[r²SCAN+U] TiNi24Sr23O72 (P1) (remark: the magnetic order is undecided): largest atomic magnetic moment = 0.92 Bohr magnetons, volume magnetization μ_0M = 0.02 T
[r2SCAN meta-GGA] NiSr2LiN2 (P42/mnm) (remark: the magnetic order is undecided): largest atomic magnetic moment = 0.70 Bohr magnetons, volume magnetization μ_0M = 0.00 T, magnitude of the spin polarisation of the Fermi-level density of states = 0.00 %, energy gain of the FM state over the most stable alternative spin configuration = -1 meV per magnetic atom
[r2SCAN meta-GGA] Au15Ag20Cr (Pmm2) (remark: the magnetic order is undecided): largest atomic magnetic moment = 3.90 Bohr magnetons, volume magnetization μ_0M = 0.08 T, magnitude of the spin polarisation of the Fermi-level density of states = 4 %, energy gain of the FM state over the most stable alternative spin configuration = 4 meV per magnetic atom
[r2SCAN meta-GGA] WTb16P15 (Im-3m) (remark: 4f moments left out): largest atomic magnetic moment = 2.66 Bohr magnetons, volume magnetization μ_0M = 0.00 T, magnitude of the spin polarisation of the Fermi-level density of states = 0.00 %, energy gain of the FM state over the most stable alternative spin configuration = -59 meV per magnetic atom
[r²SCAN+U] VMg4O5 (I4/m): largest atomic magnetic moment = 2.20 Bohr magnetons, volume magnetization μ_0M = 0.00 T, energy gain of the FM state over the most stable alternative spin configuration = -41 meV per magnetic atom
[r2SCAN meta-GGA] Sr11Sb10 (Immm): largest atomic magnetic moment = 0.19 Bohr magnetons, volume magnetization μ_0M = 0.00 T, magnitude of the spin polarisation of the Fermi-level density of states = 0.00 %, energy gain of the FM state over the most stable alternative spin configuration = -5 meV per magnetic atom
[r²SCANh] VGa24In7N32 (P-43m) (remark: the magnetic order is undecided): largest atomic magnetic moment = 1.49 Bohr magnetons, volume magnetization μ_0M = 0.03 T
[r2SCAN meta-GGA] CrScMgS4 (Imma): largest atomic magnetic moment = 2.79 Bohr magnetons, volume magnetization μ_0M = 0.00 T, energy gain of the FM state over the most stable alternative spin configuration = -5 meV per magnetic atom
[r2SCAN meta-GGA] PrEuRuH6 (F-43m) (remark: 4f moments left out; the magnetic order is undecided): largest atomic magnetic moment = 6.73 Bohr magnetons, volume magnetization μ_0M = 0.85 T, magnitude of the spin polarisation of the Fermi-level density of states = 30 %, energy gain of the FM state over the most stable alternative spin configuration = 7 meV per magnetic atom
[r2SCAN meta-GGA] Cs3RbEu4Mo8O32 (C2) (remark: the magnetic order is undecided): largest atomic magnetic moment = 5.93 Bohr magnetons, volume magnetization μ_0M = 0.36 T, energy gain of the FM state over the most stable alternative spin configuration = 0.0 meV per magnetic atom
[r2SCAN meta-GGA] ZnSr2Si (Amm2) (remark: the magnetic order is undecided): largest atomic magnetic moment = 0.04 Bohr magnetons, volume magnetization μ_0M = 0.02 T, magnitude of the spin polarisation of the Fermi-level density of states = 24 %
[HSE06 hybrid DFT] NiZnO2 (R-3m): largest atomic magnetic moment = 1.70 Bohr magnetons, volume magnetization μ_0M = 0.00 T, energy gain of the FM state over the most stable alternative spin configuration = -5 meV per magnetic atom
[r2SCAN meta-GGA] Ni3U3Sb4 (I-43d) (remark: the magnetic order is undecided): largest atomic magnetic moment = 2.07 Bohr magnetons, volume magnetization μ_0M = 0.00 T
[r2SCAN meta-GGA] Co14FeMn (Cmmm): largest atomic magnetic moment = 3.34 Bohr magnetons, volume magnetization μ_0M = 2.16 T, magnitude of the spin polarisation of the Fermi-level density of states = 64 %, energy gain of the FM state over the most stable alternative spin configuration = 71 meV per magnetic atom
[r²SCAN+U] YCr8Ti7F48 (P-1) (remark: the magnetic order is undecided): largest atomic magnetic moment = 2.43 Bohr magnetons, volume magnetization μ_0M = 0.43 T
[HSE06 hybrid DFT] La8CrV7O32 (P1) (remark: the magnetic order is undecided): largest atomic magnetic moment = 0.76 Bohr magnetons, volume magnetization μ_0M = 0.02 T
[r2SCAN meta-GGA] TiFe7 (Im-3m): largest atomic magnetic moment = 2.71 Bohr magnetons, volume magnetization μ_0M = 1.87 T, magnitude of the spin polarisation of the Fermi-level density of states = 58 %
[r2SCAN meta-GGA] Fe2ScSe4 (P-1): largest atomic magnetic moment = 3.50 Bohr magnetons, volume magnetization μ_0M = 0.00 T, energy gain of the FM state over the most stable alternative spin configuration = -117 meV per magnetic atom
[r2SCAN meta-GGA] Gd3Ni6Al2 (Im-3m): largest atomic magnetic moment = 7.10 Bohr magnetons, volume magnetization μ_0M = 1.48 T, magnitude of the spin polarisation of the Fermi-level density of states = 32 %, energy gain of the FM state over the most stable alternative spin configuration = 9 meV per magnetic atom
[r²SCAN+U] Sr16Cu7FeO28 (P1) (remark: the magnetic order is undecided): largest atomic magnetic moment = 3.05 Bohr magnetons, volume magnetization μ_0M = 0.05 T, energy gain of the FM state over the most stable alternative spin configuration = -114 meV per magnetic atom
[r2SCAN meta-GGA] Ba3MnNb2O9 (P-3m1): largest atomic magnetic moment = 4.17 Bohr magnetons, volume magnetization μ_0M = 0.00 T, energy gain of the FM state over the most stable alternative spin configuration = -7 meV per magnetic atom; vs expt.: ordered moment 4.91 μB (for Mn, 1.5 K, neutron powder diffraction), saturation moment per atom 0.3267 μB (polycrystal, in a saturating field, 1.5 K, dc magnetization up to 35 T)
[r2SCAN meta-GGA] NiMn2S4 (Fd-3m): largest atomic magnetic moment = 3.59 Bohr magnetons, volume magnetization μ_0M = 0.59 T, magnitude of the spin polarisation of the Fermi-level density of states = 100 %, energy gain of the FM state over the most stable alternative spin configuration = 68 meV per magnetic atom
[r2SCAN meta-GGA] MnBe35Se36 (Cm): largest atomic magnetic moment = 4.13 Bohr magnetons, volume magnetization μ_0M = 0.00 T, energy gain of the FM state over the most stable alternative spin configuration = -1 meV per magnetic atom